Computed values

## AgSbSe2 (silver antimony selenide) (space group P3m1)
r2SCAN meta-GGA results
atomic volume: 30.2 Å^3/atom

## Ag (silver)
r2SCAN meta-GGA results
atomic volume: 17.3 Å^3/atom
measured: volume = 17.05 Å³/atom (293 K, diffraction)